the (110) orthorhombic MgNi2H3 surface (space group Cmce) (film thickness 6.0 Å) was studied in PBEsol, where its density of states within about 0.2 eV of the Fermi level equals 0.293 states/eV per atom. Within PET-OMat-S (machine-learned potential), substitutional Ni on the Al site in B8 aluminum phosphide (substitution level 1/18) is found to have a substitution energy of 0.7 eV. Within HSEsol, the (11-20) trigonal RbCrSe2 surface (space group P-3m1) (film thickness 5.7 Å) (remark: doubtful: the run may have ended in a false, metastable or unconverged electronic or spin state) is found to have an electron affinity of 3.4 eV. A neutral Sn vacancy in Ba2Ag4SnGe3 (space group P-4m2) (40-atom cell, from the pure elements) was studied in PBEsol (remark: doubtful), where its formation energy equals 1.4 eV. Within PBEsol, the (11-20) trigonal SrAl2Ge2O8 surface (space group P-3) (film thickness 8.0 Å) is found to have an electron affinity of 4.1 eV. Ga5ScN6 (space group Pmm2) was studied in MACE-MPA-0 (machine-learned potential), where its formation energy equals -0.7 eV/atom. tetragonal BaMgAsH (space group P4/nmm) was studied in r2SCAN, where its formation energy equals -1.0 eV/atom. the (110) triclinic La3AuS6 surface (space group P-1) (film thickness 3.6 Å) was studied in PBEsol, where its ionization potential equals 5.3 eV. The (100) surface of Sb4SeTe5 (space group Imm2) (6.5 Å film) was studied in PBEsol, where its work function equals 4.5 eV. Neutral Ga on the In site (site 1 of 4) in triclinic In2Ga2P3As (space group P1) (cell size N_atoms = 32) was studied in HSE06, where its computed widest gap near the Fermi level equals 1.296 eV and its computed gap between filled and empty levels equals 1.296 eV. A 2D sheet of monoclinic ZrSnS3Se (space group Cm) (2-layer) was studied in HSE06+D3, where its computed band gap equals 0.9 eV. the (001) orthorhombic Pb2CdTe3 surface (space group Immm) (film thickness 19.9 Å) was studied in SCAN+rVV10 (remark: doubtful: it includes the strain energy of another functional's geometry), where its surface energy equals 0.5 J/m2. LiVSi2O6 pyroxene was studied in HSE06, where its volume equals 10 Å³/atom. As measured, it has a volume of 10.33 Å³/atom (293 K, diffraction). A neutral Ga monovacancy in tetragonal BaPt2Ga2 (space group I4/mmm) (cell size N_atoms = 25) was studied in rev-vdW-DF2, where its density of states within about 0.4 eV of the Fermi level equals 0.505 states/eV per atom. Within r²SCAN+SOC, a neutral Hf monovacancy (site 1 of 5) in trigonal Hf5ZrC3N3 (space group P3m1) (cell size N_atoms = 36) is found to have a density of states within about 0.4 eV of the Fermi level of 0.190 states/eV per atom. Within r2SCAN, a neutral Ni self-interstitial in trigonal Ni4Ag3In3 (space group P-3m1) (pure-element reservoirs, 30-atom supercell) is found to have a formation energy of -0.2 eV. Within HSE06, the (100) orthorhombic CdHg2SeTe2 surface (space group Imm2) (film thickness 6.8 Å) is found to have an ionization potential of 5.5 eV. Substitutional Os on the Ru site in trigonal SrRu2O6 (space group P-31m) (substitution level 1/6) was studied in r2SCAN (remark: doubtful), where its largest spin moment on one atom equals 1.575 μB. Within r²SCAN+SOC, the (110) orthorhombic CaRu2Ga3 surface (space group Cmcm) (film thickness 12.1 Å) is found to have a density of states within about 0.2 eV of the Fermi level of 0.538 states/eV per atom. Substitutional Ga on the Zn site in tetragonal Ba4Mg3Zn (space group P4/mmm) (substitution level 1/4) was studied in HISS, where its density of states within about 0.4 eV of the Fermi level equals 0.777 states/eV per atom. Within r2SCAN, N substituting for O (site 1 of 2) in LuH2O2Cl (space group Pnma) (1 in 16) is found to have a net spin moment of the cell of 1 μB. Within PBEsol, substitutional Zn on the Nb site in A15 triniobium aluminide (space group Pm-3n) (substitution level 1/24) is found to have a substitution energy of 0.0 eV. Within PBEsol+DMFT, neutral Si on the Fe site in tetragonal MnFeSi2 (space group P4/mmm) (cell size N_atoms = 32) is found to have a largest lasting moment of a d shell in the paramagnet of 0.257 μB and a largest instantaneous moment of a d shell of 1.773 μB. Within r2SCAN, hexagonal Fe3Sn (space group P6_3/mmc) is found to have a density of states within about 0.4 eV of the Fermi level of 0.516 states/eV per atom, a spin polarisation near the Fermi level of -25.71 % and a largest spin moment on one atom of 2.598 μB. Experiment gives it an ordered moment of 2.27 μB (D0_19, for Fe, 77 K).